Computed values

According to HSE06, Al2 As2 Ga3 In1 Sb4 [P1, No. 1] (-1% uniaxial strain along [010]) has a volume of 27.7 Å³/atom.

According to PET-OMat-S+D3(BJ) (machine-learned potential), zinc-blende BeSe [F-43m] (-1% biaxial strain in the (111) plane) has a volume of 16.4 Å³/atom.

According to r2SCAN+D3(BJ), Cu1 F6 Sb1 [R-3, No. 148] has a volume of 13.6 Å³/atom.

According to PET-OMat-S (machine-learned potential), Cd2 Pb1 S1 Se2 [P3m1, No. 156] has a volume of 24.7 Å³/atom.

According to PBEsol, Ag1 Pt2 S4 [P2/m, No. 10] has a volume of 18.9 Å³/atom.

According to PBEsol, Na2 S1 Si1 Te2 [I4mm, No. 107] has a volume of 27.4 Å³/atom.

At the r2SCAN level, O4 Se1 Zn1 [I4_1/a, No. 88] shows a volume of 12.2 Å³/atom.

According to r2SCAN, Nb5 P6 Ta1 [Amm2, No. 38] has a volume of 16.0 Å³/atom.

At the HSE06 level, Ag1 Au3 Ga4 O8 [R-3m, No. 166] shows a volume of 12.1 Å³/atom.

At the PBEsol level, Au1 In4 Ni2 [R-3m, No. 166] shows a volume of 19.3 Å³/atom.

According to LDA, Cd1 Cl6 In2 Mg1 [R3, No. 146] has a volume of 24.3 Å³/atom.

According to LDA, C6H10F6N2Si [P2/c] (at 2 GPa) has a volume of 8.1 Å³/atom. In the lab, C6H10F6N2Si (P2/c) at ambient pressure shows a volume of 9.40 Å³/atom (100 K, diffraction).